Compound	Space group	Case	Theory	Remark	Highest-frequency Γ mode without LO–TO splitting [cm^-1]	lab value
Na$_{2}$Ga$_{2}$Se$_{3}$Te	C2	-	r2SCAN meta-GGA	without LO-TO splitting	249	-
trigonal MgLaAu2Zn2	#164	-	SevenNet-0 (machine-learned potential)	without LO-TO splitting	168	-
ThNI	P4/nmm	-	rVV10	without LO-TO splitting	541	-
SrAu2CuGe	Imm2	-	DFT (PBEsol)	without LO-TO splitting	226	-
RuB2	Pmmn	+1.5% shear strain between [001] and [100]	HISS	without LO-TO splitting	878	-
MgSiO$_{3}$	R32	-	r2SCAN meta-GGA	without LO-TO splitting	842	MgSiO3 (R-3): highest zone-centre phonon = 802 cm⁻¹ (powder, 293 K, Raman spectroscopy)
SiC	P3m1	-	DFT-LDA	without LO-TO splitting	932	SiC (3-layer polytype, F-43m): highest zone-centre phonon = 795 cm⁻¹ (Raman)
In4GaP4Sb	Imm2	-	HSE06 hybrid DFT	without LO-TO splitting	339	-
NaCuSe	Cmcm	at 6 GPa	r2SCAN meta-GGA	without LO-TO splitting	327	-
V$_{2}$C	R$\bar{3}$m	-	r2SCAN meta-GGA	without LO-TO splitting	709	-
Rb2AgIrF6	Fm-3m	-	DFT (PBEsol)	without LO-TO splitting	533	-
D022-TiGa3	I4/mmm	-	PET-OMAD-S (machine-learned potential)	without LO-TO splitting	266	-